zinc blende SrO (No. 216) was studied in r²SCAN-L, where its volume equals 21.8 Å³/atom. Measurements on SrO (Fm-3m) find a volume of 17.19 Å³/atom (298 K, diffraction).